DFT results

We ran rVV10 on xenotime YPO<sub>4</sub> (space group I4<sub>1</sub>/amd) (remark: without LO-TO splitting) and found that its highest zone-center phonon frequency is 990 cm⁻¹. Experimentally, it has a highest zone-centre phonon of 1058 cm⁻¹ (Raman).

We ran revTPSS on delafossite InCuO<sub>2</sub> (remark: without LO-TO splitting) and found that its highest zone-center phonon frequency is 651 cm⁻¹. As measured, InCuO2 (R-3m) has a highest zone-centre phonon of 678 cm⁻¹ (3-layer polytype, powder, Raman).

When monoclinic CuO is calculated with r²SCAN, harmonic (remark: without LO-TO splitting), the highest zone-center phonon frequency is 616 cm⁻¹. In experiments on it, the highest zone-centre phonon is 625 cm⁻¹ (monoclinic (tenorite), powder, 300 K, Raman spectroscopy).

We ran r2SCAN on rock-salt KCl (space group Fm-3m) (remark: without LO-TO splitting) and found that its highest zone-center phonon frequency is 145 cm⁻¹. In experiments on it, the highest zone-centre phonon is 145.4 cm⁻¹.

We ran PBE0 on RbClO<sub>3</sub> (space group R3m) (remark: without LO-TO splitting) and found that its highest zone-center phonon frequency is 1003 cm⁻¹.

We ran BEEF-vdW on delafossite CuLaO<sub>2</sub> (remark: without LO-TO splitting) and found that its highest zone-center phonon frequency is 607 cm⁻¹. In the lab, CuLaO2 (R-3m) shows a highest zone-centre phonon of 652 cm⁻¹ (3-layer polytype, powder, Raman).

We ran revPBE on fluorite-type SrCl2 (space group Fm-3m) (remark: without LO-TO splitting) and found that its highest zone-center phonon frequency is 161 cm⁻¹.

When zircon-type VLuO<sub>4</sub> is calculated with MS2 (remark: without LO-TO splitting), the highest zone-center phonon frequency is 918 cm⁻¹. In the lab, VLuO4 (I41/amd) shows a highest zone-centre phonon of 900 cm⁻¹ (single crystal, polarized micro-Raman spectroscopy).

When α-Na<sub>3</sub>SbS<sub>4</sub> is calculated with OFR2 (remark: without LO-TO splitting), the highest zone-center phonon frequency is 384 cm⁻¹.

We ran PBEsol on schafarzikite (FeSb<sub>2</sub>O<sub>4</sub>) (remark: without LO-TO splitting) and found that its highest zone-center phonon frequency is 659 cm⁻¹. Measurements on it find a highest zone-centre phonon of 709 cm⁻¹ (polarised Raman).

When zinc-blende GaN is calculated with r2SCAN (remark: without LO-TO splitting), the highest zone-center phonon frequency is 546 cm⁻¹. As measured, GaN (F-43m) has a highest zone-centre phonon of 552 cm⁻¹.

We ran PBEsol on PtSe<sub>2</sub> (space group P-3m1) (remark: without LO-TO splitting) and found that its highest zone-center phonon frequency is 218 cm⁻¹.